Simulation summary

With SevenNet-0 (machine-learned potential), we obtain for Co2VGe [Fm-3m] (under 4 GPa) a cell volume per atom of 12 Å³/atom.
Calculations on Ga3Al5As8 [P3m1] (-1.2% biaxial strain in the (11-20) plane) with LDA yield a cell volume per atom of 22 Å³/atom.
Calculations on AlRhMnTa [F-43m] with GW (G0W0@LDA) yield a calculated minimum direct band gap of 0.363 eV.
Calculations on ZnMgSe2 [R3m] with GGA-PBEsol yield an elastic Debye temperature θ_D of 250.7 K.
Calculations on Sn2GeSi [Pmm2] (ε = +1% along [001], all other strain components zero) with LDA yield a calculated bandgap of 0.0 eV.
Calculations on Zr8CN7 [C2/m] (ε = +3.6% along [100], all other strain components zero) with GGA-PBE yield a calculated bandgap of 0.0 eV.
Calculations on TiFeLaSrO6 [F-43m] (ε_[111] = -1.5%, uniaxial) with LAK yield a calculated bandgap of 0.0 eV.
With PET-OMat-S (machine-learned potential), we obtain for AlGa5N6 [P31m] a ΔH_f of -0.7 eV per atom.
Calculations on Cd2AsI [R-3m] with PET-MAD-S 1.6 (machine-learned potential) yield a cell volume per atom of 27 Å³/atom.
Calculations on AlGa3In2N6 [P3m1] with SevenNet-l3i5 (machine-learned potential) yield a bulk modulus B_0 of 153 GPa.
Calculations on Ge7Si [Pmm2] (-3% biaxial strain in the (100) plane) with GGA-PBEsol yield a lowest q = 0 optical phonon frequency ν_opt (minus sign if imaginary) of 65.26 cm-1.
With PBE0, we obtain for TaYO4 [I-4m2] a calculated minimum direct band gap of 5.309 eV. In experiments on TaYO4 (C2/c), the band gap is 5.0 eV (transmittance).